Simulation summary

compound & symmetry & system & method & remark & result & experimental value \\
\hline
I-AuBr & I41/amd & +1% biaxial strain in the (110) plane & PBE+D3(BJ) & - & average ε_∞ 5.624 & - \\
AgCl (silver(I) chloride) & No. 186 & - & DFT-PBE & doubtful & average ε_∞ 3.746; orientationally averaged refractive index in the long-wavelength limit 1.935 & AgCl (Fm-3m): electronic permittivity 3.97 (low temperature), refractive index 2 \\
GeHf2O6 & C222 & - & DFT-PBE & - & average ε_∞ 2.631; orientationally averaged refractive index in the long-wavelength limit 1.622 & - \\
YInN2 & No. 129 & (001) plane strained biaxially by +1.5% & DFT-r2SCAN & doubtful & average ε_∞ 8.498 & - \\
Ca2ZnN2 & No. 139 & +2.4% biaxial strain in (001), no Poisson relaxation & DFT-PBEsol & doubtful & average ε_∞ 6.355; orientationally averaged refractive index in the long-wavelength limit 2.521 & - \\
CaZn2P2 & No. 164 & (11-20) plane strained biaxially by +0.75% & DFT-PBEsol & doubtful & average ε_∞ 11.38; orientationally averaged refractive index in the long-wavelength limit 3.374 & - \\
HfNF & No. 216 & -1.2% [111] uniaxial strain & r2SCAN+D3(BJ)-ATM & - & average ε_∞ 5.612 & - \\
ScBN2 & No. 156 & - & DFT-PBE & - & average ε_∞ 7.616 & - \\
Mo4Se5Te3 & Pm & -1.5% biaxial strain in the (001) plane & r2SCAN+D3(BJ)-ATM & doubtful & average ε_∞ 13.60; orientationally averaged refractive index in the long-wavelength limit 3.688 & - \\
RbCdBr3 (rubidium cadmium bromide) & No. 186 & - & DFT-PBEsol & - & average ε_∞ 3.477; orientationally averaged refractive index in the long-wavelength limit 1.865; n_e − n_o 0.037 & - \\
HfSiC2 & No. 156 & (11-20) plane strained biaxially by -1% & DFT-PBE & doubtful & average ε_∞ 13.38; orientationally averaged refractive index in the long-wavelength limit 3.658 & - \\
InGa3Al2P6 & P-4m2 & -1% biaxial strain in the (110) plane & DFT-PBEsol & doubtful & average ε_∞ 9.967; orientationally averaged refractive index in the long-wavelength limit 3.157 & - \\
zinc-blende scandium mononitride & - & - & DFT-PBEsol & - & average ε_∞ 6.751; orientationally averaged refractive index in the long-wavelength limit 2.598; n_e − n_o 0.000 & ScN (Fm-3m): electronic permittivity 8.3 (film, spectroscopic ellipsometry), refractive index 2.46 \\
wurtzite CdS & P63mc & - & DFT-PBE & doubtful & average ε_∞ 6.101; orientationally averaged refractive index in the long-wavelength limit 2.470 & electronic permittivity 5.32, refractive index 2.6 (at 500 nm, 298 K) \\
NaAu3Se2 & No. 164 & - & DFT-PBE & doubtful & average ε_∞ 7.993; orientationally averaged refractive index in the long-wavelength limit 2.827 & - \\
ordered AlSb0.75P0.25 & No. 215 & - & DFT-PBEsol & doubtful & average ε_∞ 11.41 & - \\